| Compound | Space group | System | observed | Method | Remark | Volume [Å³/atom] |
|---|---|---|---|---|---|---|
| TiTaV2O6 | R3 | - | - | PBEsol | doubtful | 10 |
| Au4TeSe5 | No. 87 | - | - | BEEF-vdW | - | 23 |
| Pd2Cu13 | No. 2 | biaxially strained by +1.5% in the (001) plane | - | MEAM (force field) | - | 12 |
| Al3SiCP2N | No. 6 | ordered Pm structure with 46% unlike-atom pairs | - | r2SCAN | - | 15 |
| MoWSi4 | No. 129 | biaxially strained by -1% in the (001) plane | - | r2SCAN | - | 13 |
| CO2 (carbon dioxide) | No. 136 | - | CO2 (Pa-3): volume 14.82 Å³/atom (150 K, diffraction) | optB88-vdW | - | 14 |
| CeFeSi | P4/nmm | +2.25% biaxial strain in the (001) plane | - | PBEsol | - | 18 |
| CaLa3Se4 | No. 65 | - | - | PBEsol | - | 27 |
| AlWTiHf2N5 | No. 44 | [010] axis strained uniaxially by +1% | - | PBEsol | - | 10 |
| Ag3PtGa3Ge2 | No. 189 | - | - | SCAN+rVV10 | - | 17 |
| MgZn4SSe4 | No. 119 | - | - | PBEsol | - | 22 |
| BaAu2Al2 | No. 129 | at 0.5 gigapascals | - | PBEsol | - | 22 |
| Bi3GaS3Te3 | Pm | -1.2% biaxial strain in the (001) plane | - | rev-vdW-DF2 | - | 29 |
| Ca2GeS3 | C2/c | - | - | BLYP | - | 24 |
| HfNb2WC3 | R3m | - | - | vdW-DF | - | 13 |
| MgHf2Ni4Al | No. 149 | - | - | PET-OMat-S (machine-learned potential) | - | 15 |
| Sc5GaN6 | No. 12 | biaxially strained by +2% in the (001) plane | - | HSE06 | - | 11 |
| NaLiBeGeSe4 | No. 82 | - | - | HSE06 | - | 23 |
| CdHg2S3 | No. 9 | - | - | SevenNet-0 (machine-learned potential) | - | 27 |
| CaPb2Te3 | Immm | -1% uniaxial strain along [010] | - | PBEsol | - | 32 |
| Pd7Au | No. 225 | - | - | OFR2 | - | 15 |
| MgLa2FeO6 | No. 148 | - | - | PBEsol | - | 11 |
| CrF6 (chromium(VI) fluoride) | No. 148 | - | - | LDA+U | - | 11 |
| Ba2UCuS6 | No. 225 | - | - | SevenNet-l3i5 (machine-learned potential) | - | 25 |
| YIrAgAl5 | No. 12 | - | - | HSE06 | - | 18 |
| Pt3Ni5Ge3Si5 | No. 8 | at 6 gigapascals | - | LDA | - | 13 |
| C2H2N6O4 | No. 14 | at 4.5 gigapascals | C2H2N6O4 (P21/c) at ambient pressure: volume 11.47 Å³/atom (293 K, diffraction) | r2SCAN+D3(BJ) | - | 9 |
| Rb2MgHgF6 | No. 225 | - | - | PET-MAD-S 1.6 (machine-learned potential) | - | 16 |
| WSe2 | P-6m2 | -1.5% biaxial strain in the (0001) plane | unstrained WSe2 (P63/mmc): volume 20.26 Å³/atom (diffraction) | GFN1-xTB (tight binding) | doubtful: it relaxed to a cell whose proportions differ from the given one's by over 8% | 19 |
| Mg2Pt2ZnIn | No. 115 | - | - | HSE06 | - | 20 |
| NaInAs | No. 12 | biaxially strained by -0.5% in the (001) plane | - | PET-MAD-S 1.6 (machine-learned potential) | - | 25 |
| KYFeCl6 | No. 149 | - | - | r2SCAN | - | 29 |